{"compound": "Rh2BiTe", "space_group": "P-6m2", "method": "DFT-r2SCAN", "volumetric mass density [g/cm³]": 11.00, "formation energy with respect to competing phases [meV per atom]": 49, "atomisation energy per atom [eV per atom]": 4.12, "electronic density of states at the Fermi level N(EF) [per eV per atom]": 0.60}
{"compound": "AuCu3-type YPt3", "expt.": "volume = 16.84 Å³/atom (diffraction)", "method": "DFT-r2SCAN", "V/N [A^3/atom]": 17}
{"compound": "Li4Mg7Co2Ni12Cu4Bi16", "space_group": "R-3m", "method": "DFT-r2SCAN", "E_f [eV per atom]": -0.1}
{"compound": "AuI (gold iodide)", "space_group": "#63", "system": "(131) facet", "method": "r2SCAN+rVV10", "γ_surf [J/m2]": 0.3}
{"compound": "HoIrPb intermetallic", "space_group": "#189", "method": "DFT-r2SCAN", "V/N [A^3/atom]": 22}
{"compound": "Mn5Al8 intermetallic", "space_group": "#12", "expt.": "Mn5Al8 (R3m): formation enthalpy = -40.8 kcal/mol, or -0.136 eV/atom (298 K)", "method": "DFT-r2SCAN", "E_f [eV per atom]": -0.3}
{"compound": "PdGe2 (palladium germanide)", "space_group": "#58", "method": "DFT-r2SCAN", "shear modulus μ [GPa]": 47, "E [GPa]": 125}
{"compound": "NaMoO3 (sodium molybdenum oxide)", "space_group": "#63", "method": "SCAN", "E_f [eV per atom]": -2.1}